First-principles data

ordered Sn0.3125Ge0.6875 (Pm, no. 6), -0.8% biaxial strain in the (001) plane; hybrid DFT (HSE06) (remark: doubtful: the step to a band edge, which was taken from another method's bands, may not hold here); calculated band gap 0.00 eV
Sr2MgReS6 (Fm-3m); DFT-PBE; density of electronic states g(E) within roughly 0.2 eV on either side of the Fermi level 0.682 states/eV per atom
C1 Hf1 N1 Zr1 (P-6m2, no. 187), -1% biaxial strain in the (0001) plane; DFT-PBE; lattice constant a 3.190 Å; c lattice constant 11.08 Å; density 10.05 g cm⁻³; average nearest-neighbour interatomic distance 2.278 Å; distance from carbon to the closest atom in its first coordination shell 2.256 Å; first-shell C bond distance (max.) 2.331 Å
B2 RuTa (Pm-3m); SevenNet-l3i5 (machine-learned potential) (remark: doubtful: the cell is unstable against strain in DFT); elastic modulus C11 251.4 GPa; elastic modulus C12 260.6 GPa; elastic modulus C44 73.86 GPa
As1 S3 Tl3 (R3m, no. 160), +1% biaxial strain in the (11-20) plane; GW (G0W0 from PBE); calculated min. direct gap 1.379 eV
Hf1 Se4 Sn1 (P-4m2, no. 115); DFT-PBE; V/N 25.9 Å3/atom
Br2 Pb1 (P3m1, no. 156); HSE03; calculated min. direct gap 3.186 eV [expt.: Br2 Pb1 (Pnma): band gap 4.1 eV (8 K, two-photon excitation spectroscopy)]
Pb2SnGeF8 (P4mm); rVV10; V/N 15.8 Å3/atom
NiAs-type AlP, +1% biaxial strain in the (0001) plane; PET-OMat-S (machine-learned potential) (remark: without LO-TO splitting); highest-frequency Γ mode without LO–TO splitting 399 cm^-1
Hf3 O8 Sn1 (P-3m1, no. 164); PBE+D3(BJ); V/N 13.9 Å3/atom
Ga3Al3As2Sb4 (Cm), -0.8% biaxial strain in the (100) plane; DFT-PBEsol; calculated band gap 0.35 eV
Al7 As6 Sb1 (I-4m2, no. 119); GFN1-xTB (tight binding); lowest zone-centre optic mode frequency (negative when imaginary) -36.45 cm^-1